Computed values

With HSE06@PBE, we obtain for C (Fd-3m) (at 10 GPa) a calculated minimum direct band gap of 7.020 eV. In the lab, C (diamond, Fd-3m) at ambient pressure shows a smallest direct gap of 7.12 eV (single crystal, 133 K, reflectance).
With DFT-PBEsol, we obtain for rock-salt NaCl (Fm-3m, No. 225) a calculated minimum direct band gap of 4.994 eV. As measured, it has a band gap of 8.8 eV (cubic).
Calculations on HgTe (F-43m) (at 8 GPa) with DFT-PBEsol yield a longitudinal sound velocity v_l (polycrystalline) of 3.216 km s⁻¹, an aggregate shear-wave velocity V_S of 0.983 km s⁻¹ and an elastic Debye temperature θ_D of 106.8 K. Experiment gives HgTe (F-43m) at ambient pressure a longitudinal speed of sound of 2.76 km/s (298 K). Experiment gives HgTe (zincblende, F-43m) at ambient pressure a Debye temperature of 148 K (calorimetric, low-temperature limit).
With DFT (LDA), we obtain for Li2CuGe (F-43m, No. 216) a density of electronic states g(E) within roughly 0.2 eV on either side of the Fermi level of 0.247 states/eV per atom and a mean carrier speed at the Fermi energy of 9.657 10⁵ m/s.
Calculations on TaWN (P3m1, No. 156) (fixed TaWC cell) with PET-MAD-S 1.6 (machine-learned potential) (remark: without LO-TO splitting) yield a highest Γ-point phonon frequency of 512 cm⁻¹.
With MACE-MPA-0 (machine-learned potential), we obtain for antiperovskite K3AuO a volume of 29 Å3/atom. Measurements on it find a volume of 28.78 Å³/atom (diffraction).
With MS2, we obtain for Hg2Ge (Fm-3m) a density of electronic states g(E) within roughly 0.2 eV on either side of the Fermi level of 0.354 states/eV per atom and a mean carrier speed at the Fermi energy of 9.785 10⁵ m/s.
With DFT-PBEsol, we obtain for Rb2PtC2 (P-3m1, No. 164) (biaxially strained by +1.5% in the (0001) plane) a CBM effective mass of 0.27 m₀.